{"compound": "wurtzite ZnS", "space_group": "P63mc", "system": "+1% (10-10) biaxial strain", "method": "r2SCAN meta-GGA", "lattice constant c [Å]": 6.307, "density [g/cm³]": 4.086, "mean distance to the nearest neighbour [Å]": 2.339, "shortest distance from Zn to its first shell of neighbours [Å]": 2.339, "longest distance from Zn to its first shell of neighbours [Å]": 2.350, "strain normal to the (10-10) plane [%]": -0.821, "expt.": "unstrained ZnS (wurtzite 2H, P63mc): density 4.09 g/cm³ (X-ray density); unstrained ZnS (wurtzite, P63mc): a = 3.823, c = 6.256 Å"}
{"compound": "Ba1 Ga1 In1 Te4", "space_group": "P-42m", "method": "DFT (PBEsol)", "elastic Debye temperature [K]": 153.6}
{"compound": "Mn2 Ni1 Pt9", "space_group": "P-3m1", "system": "+2.4% (0001) biaxial strain", "method": "PET-OMat-S (machine-learned potential)", "energy relative to the unstrained cell [meV/atom]": 16.30, "mean in-plane stress, positive in tension [GPa]": 7.063}
{"compound": "Ag2 Al1 B1 Se4", "space_group": "I-4", "method": "r2SCAN meta-GGA", "lowest optical phonon at the zone centre (negative if imaginary) [cm⁻¹]": 25.02, "mean lattice thermal conductivity at 300 K [W/(m K)]": 0.825, "lattice thermal conductivity along the c axis at 300 K [W/(m K)]": 0.693, "mean lattice thermal conductivity at 300 K with a single isotope of each element [W/(m K)]": 0.834}
{"compound": "Cd2 Hg2 Se5 Sn1", "space_group": "I-4m2", "method": "r2SCAN meta-GGA", "calculated smallest direct gap [eV]": 0.347}
{"compound": "ramsdellite TiO2", "space_group": "Pnma", "method": "HSE06 hybrid DFT", "volume [Å³/atom]": 11, "expt.": "volume 11.43 Å³/atom (diffraction)"}
{"compound": "In2 O5 Pb3 Se1", "space_group": "P4/mmm", "method": "r2SCAN meta-GGA", "volume [Å³/atom]": 17}
{"compound": "MgHfZrAg", "space_group": "P4mm", "method": "r2SCAN meta-GGA", "phonon-limited resistivity at 300 K [μΩ cm]": 17}